DFT results

We ran RPA on monoclinic gold trichloride in P2₁/c (structure relaxed with r2SCAN+rVV10) and found that its formation energy is -0.28 eV/atom. When it is measured, the formation enthalpy is -118 kJ/mol, or -0.306 eV/atom (monoclinic, 298.15 K).
When Lu5Sn3 in P63/mcm is calculated with vdW-DF-cx, the formation energy is -0.70 eV/atom.
When Heusler Pd₂TiSn is calculated with MACE-MPA-0 (a learned potential that was trained on PBE), at its own relaxed structure and not DFT's, the formation energy is -0.60 eV/atom.
We ran OFR2 on half-Heusler HfNiSn in F-43m and found that its formation energy is -0.68 eV/atom.
We ran r2SCAN+D4 on Sr4V2O4(Se2O5)(SeO3)4 in Fdd2 and found that its formation energy is -1.96 eV/atom.
We ran PBEsol on Ce3Ga3Ge2O10S3 in P-62c and found that its formation energy is -2.11 eV/atom.
When monoclinic antimony telluroiodide in C2/m is calculated with AM05, the formation energy is -0.22 eV/atom. Experiment gives SbTeI (C2/m) a formation enthalpy of -55.9 kJ/mol, or -0.193 eV per atom (at 298 K, by electromotive force measurements).
We ran MS2 on vacancy-ordered double perovskite cesium tin(IV) bromide in Fm3̄m and found that its formation energy is -1.34 eV/atom.
When cubic Laves phase ZrFe₂ is calculated with rev-vdW-DF2, the formation energy is -0.31 eV/atom. Experiment gives ZrFe2 (Fd-3m) a formation enthalpy of -75 kJ/mol.
When L12 PdCu₃ in Pm3̄m is calculated with r2SCAN+rVV10, the formation energy is -0.10 eV/atom.
When HoPt2 in Fd-3m is calculated with optB86b-vdW, the formation energy is -1.13 eV/atom.
We ran r2SCANh on tetragonal CsAuBr₃ perovskite and found that its formation energy is -1.06 eV/atom.
When shandite-type Co₃Sn₂S₂ is calculated with r2SCANh, the formation energy is -0.26 eV/atom.
We ran r²SCAN on orthorhombic Ba₂In₂Se₅ in Pbca and found that its formation energy is -1.52 eV/atom.
When zinc-blende ZnTe is calculated with HSE06+D3, the formation energy is -0.53 eV/atom. Experiment gives ZnTe (F-43m) a formation enthalpy of -120 kJ/mol (zincblende (B3), 298 K).
We ran HSE06 on AlOCl in Pmmn and found that its formation energy is -2.49 eV/atom. In the lab, it shows a formation enthalpy of -794.8 kJ/mol (powder, 298 K, solution calorimetry).
We ran vdW-DF-cx on rock-salt potassium chloride and found that its formation energy is -2.12 eV/atom. Measurements on it find a formation enthalpy of -436.5 kJ/mol (298 K).
When defect chalcopyrite cadmium indium telluride is calculated with AM05, the formation energy is -0.35 eV/atom.
When monoclinic caesium carbonate in P2₁/c is calculated with PBE, the formation energy is -1.74 eV/atom. In experiments on it, the formation enthalpy is -1136.4 kJ/mol (298 K).
We ran r²SCAN on monoclinic lead metasilicate in P2/c and found that its formation energy is -2.37 eV/atom. In experiments on PbSiO3 (P2/c), the formation enthalpy is -1146 kJ/mol (monoclinic).
When MAX-phase Ti₂GaN is calculated with PBE+D3, the formation energy is -1.29 eV/atom.
When orthorhombic CsErZnSe₃ in Cmcm is calculated with BLYP, the formation energy is -1.47 eV/atom.
We ran rev-vdW-DF2 on Heusler Co₂TiAl in Fm3̄m and found that its formation energy is -0.64 eV/atom. When it is measured, the formation enthalpy is -220 kJ/mol (powder, 298 K, high-temperature direct synthesis calorimetry).
We ran LAK on rhombohedral TiF3 in R-3c and found that its formation energy is -3.78 eV/atom. Measurements on TiF3 (R-3c) find a formation enthalpy of -1412.1 kJ/mol (298 K).
We ran HSE06 on UO in Fm-3m and found that its formation energy is -2.61 eV/atom.